First-principles data

[r2SCAN+D3(BJ)] thiourea (thiocarbamide) phase VI, at 6 GPa: lattice constant a = 6.366 Å, lattice constant b = 23.73 Å, lattice constant c = 5.301 Å, density = 1.894 g/cm³, mean distance to the nearest neighbour = 1.138 Å, shortest distance from N to its first shell of neighbours = 1.011 Å
[PET-MAD-S 1.6 (machine-learned potential)] Y5ScZn6 intermetallic [Immm]: shear modulus (Hill average) = 34.12 GPa, Young's modulus (Hill average) = 86.90 GPa, Poisson's ratio (Hill average) = 0.274, longitudinal speed of sound in a polycrystal = 4.444 km/s, transverse speed of sound in a polycrystal = 2.481 km/s, elastic Debye temperature = 293.4 K
[r2SCAN meta-GGA] 6H-zinc monosulfide: volume = 19.6 Å³/atom; vs experiment: ZnS (8-layer polytype, P63mc): volume = 19.71 Å³/atom (diffraction)
[r2SCAN meta-GGA] Co2PtCu8 intermetallic [C2/m]: density of states within about 0.4 eV of the Fermi level = 0.473 states/eV per atom, spin polarisation near the Fermi level = -37.22 %, largest spin moment on one atom = 1.936 μB
[DFT (PBEsol)] Ti3Pd2PtGe2Si [Amm2], +3% uniaxial strain along [001]: calculated band gap = 0.00 eV
[PET-OMat-S+D3(BJ) (machine-learned potential)] LiVPtCd intermetallic [F-43m]: bulk modulus = 159 GPa
[r2SCAN meta-GGA] ditantalum pentoxide [I4/mmm]: calculated smallest direct gap = 2.253 eV; vs experiment: Ta2O5 (Amm2): band gap = 4.0 eV (powder, diffuse reflectance)
[PET-OMat-S (machine-learned potential)] Au3SiTe4 [I-42m]: volume = 30.4 Å³/atom